{"formula": "VN", "sg": "P6₃/mmc, No. 194", "case": "biaxial ε∥ = -2%, (0001) plane", "measured": "unstrained VN (Fm-3m): volume = 8.79 Å³/atom (diffraction)", "xc": "r2SCAN", "volume [Å³ per atom]": 8.4}